Crystal	Space group	System	experiment	Theory	Remark	Calculated band gap [eV]
TiSi2C3	P3m1	at 5 GPa	-	HSE06	-	2.00
Ba2Zn2Al	Immm	-	-	HSE06	-	0.00
Ga2Al3PBi4	R3m	-	-	optB88-vdW	-	0.00
In7P6Sb	R3m	+3% shear strain between [1-100] and [11-20]	-	HSE06	-	0.00
wolframite-type MoNiO4	P2/c	-3% biaxial strain in the (001) plane	unstrained MoNiO4 (P2/c): band gap = 1.7 eV (polycrystal, 295 K, optical reflectance edge)	HSE06	not the ground state	2.76
Ga2AlCu3O6	C2/m	-	-	HISS	-	3.84
Al4GaP5	I-4	-1.6% biaxial strain in the (001) plane	-	DD-RSH-CAM	-	2.21
MgSiS3	R-3	-	-	GW (G0W0 from r2SCAN)	-	2.98
BaGa2Po4	I422	-	-	HSE06	-	0.50
SnTlBr3	R-3	-	-	optB86b-vdW	-	2.36
Ga2AlAg3O6	C2/m	-	-	AM05	-	0.93
ZrRb2ClI3Br2	Cm	-	-	PBEsol	-	1.84
CuNa4KO2Se	P4/mmm	-1.5% uniaxial strain along [001]	-	HSE06	-	2.86
Bi2CdTe2Se2	C2	on the lattice of CdIn2Te2Se2	-	HSE06	-	0.75
CdI2-type GeI2	-	+0.75% biaxial strain in the (0001) plane	unstrained GeI2 (P-3m1): band gap = 2.59 eV (optical measurement)	HSE06	-	2.58
C2H3AgClN	P21/m	at 1.5 GPa	-	GW (G0W0 from r2SCAN)	-	5.42
NbS	P-6m2	+1% biaxial strain in the (10-10) plane	-	r2SCAN+rVV10	-	0.00
B3P2Sb	Imm2	-	-	DD-r2SCANH	-	1.17
MnTe2	P-3m1	-	-	r2SCAN+rVV10	-	0.00
AlAuS2	C2/c	-1.5% biaxial strain in the (001) plane	-	DD-r2SCANH	-	1.76
InN	-	+4.5% shear strain between [1-100] and [0001]	unstrained InN (P63mc): band gap = 0.7 eV (photoluminescence)	HSE06	-	0.65
Al2B3N5	R3m	-	-	r²SCAN	-	3.38
zinc-blende BeO	-	at 2 GPa	BeO (P63mc) at ambient pressure: band gap = 10.4 eV	r2SCAN+D3(BJ)	-	7.79
SnSSe	P21/m	-	SnSSe (alloy, P-3m1): band gap = 1.59 eV (nanostructure, diffuse reflectance)	evGW0@r2SCAN	-	1.70